EAM (force field) predicts that ZrNiCuAl (F4̄3m) (biaxial ε_∥ = +1.5%, (001) plane) has an atomic volume of 15 Å3/atom. vdW-DF-C09 gives BaSrV₂O₇ (C2) an atomic volume of 17 Å3/atom. optB88-vdW predicts that ZrAuAl₂ (P4/mmm) has an atomic volume of 18 Å3/atom. MACE-MPA-0 (machine-learned potential) gives Zn2As2O7 (C2/c) an atomic volume of 13 Å3/atom. WC gives AuSbSn (F-43m) an atomic volume of 26 Å3/atom. mBEEF gives BaSr2CaSe4 (P2/m) (-2% uniaxial strain along [100]) an atomic volume of 31 Å3/atom. HSE06 gives RaMgAsH (P3m1) an atomic volume of 24 Å3/atom. SevenNet-0+D3(BJ) (machine-learned potential) predicts that PbCd₃S₄ (I4̄2m) has an atomic volume of 27 Å3/atom. LDA gives tin telluride (SnTe) (Pnma) (biaxial ε_∥ = -3%, (100) plane) an atomic volume of 29 Å3/atom. Experimentally, unstrained SnTe (Fm-3m) has a volume of 31.55 Å³/atom (diffraction). PET-OMAD-S (machine-learned potential) gives Ir₃CuAl₄ (P4/mmm) an atomic volume of 13 Å3/atom. r2SCAN predicts that SrFe₂Sb₂ (P3̄m1) (remark: doubtful) has an atomic volume of 25 Å3/atom. LDA gives RbTcF6 (Fm-3m) an atomic volume of 23 Å3/atom. PBEsol gives CaMgPd₆ (P4/mmm) an atomic volume of 16 Å3/atom. r2SCAN gives Na₂AuCoO₄ (Cm) an atomic volume of 14 Å3/atom. r2SCAN gives Au2InO4 (I41/a) an atomic volume of 12 Å3/atom. PBEsol gives In3Ti3AlAs7 (R3m) an atomic volume of 24 Å3/atom.